Computed values

At the r²SCAN level, ordered AlP0.75As0.25 [R3m, no. 160] (+3% shear, axes [0001] and [11-20]) shows a hole mass (harmonic mean over directions) of 0.359 m_e.

According to PBEsol, InBSb2 [P-4m2, no. 115] has a calculated band gap of 0.00 eV.

According to PBE, VTi2ZrN4 [P2/m, no. 10] (+2% biaxial (010) strain at constant perpendicular cell length) has a density of states within about 0.2 eV of the Fermi level of 0.406 states/eV per atom, a spin polarisation near the Fermi level of -6.95 % and a largest spin moment on one atom of 1.517 μB.

According to PBE, SiGe3O8 [C2] (-0.8% biaxial strain in the (010) plane) has a hole mass (harmonic mean over directions) of 2.891 m_e, an energy relative to the unstrained cell of 0.419 meV/atom and a mean in-plane stress, positive in tension of -0.372 GPa.

According to r²SCAN+rVV10, ordered MoSe0.25Te1.75 [Pm, no. 6] has a density of states within about 0.4 eV of the Fermi level of 0.312 states/eV per atom.

According to SevenNet-l3i5 (machine-learned potential), HfTaNbC3 [I4mm, no. 107] (remark: without LO-TO splitting) has a highest zone-center phonon frequency of 654 cm⁻¹.

At the PBE+U level, Cs3K3CoO4 [P63mc, no. 186] shows a volume of 23.5 Å³ per atom.

At the PET-OMAD-S (machine-learned potential) level, Hg2PbSnS4 [Cmmm, no. 65] shows a volume of 22.2 Å³ per atom.

According to SevenNet-0 (machine-learned potential), Hf2N2S [P-3m1, no. 164] has a bulk modulus of 160 GPa.

Experimentally, InSe (P-6m2) has a band gap of 1.31 eV (4 K, near-band-edge photoluminescence peak). According to HSE06@PBE, epsilon-indium(II) selenide [P-6m2, no. 187] has a calculated band gap of 0.89 eV.

At the PBE level, ZrZn2In [P4/mmm, no. 123] shows an elastic Debye temperature of 340.8 K.

At the HSE06@PBE level, ordered LiCl0.5I0.5 [R-3m, no. 166] (-2.4% (10-10) biaxial strain) shows a calculated smallest direct gap of 4.169 eV.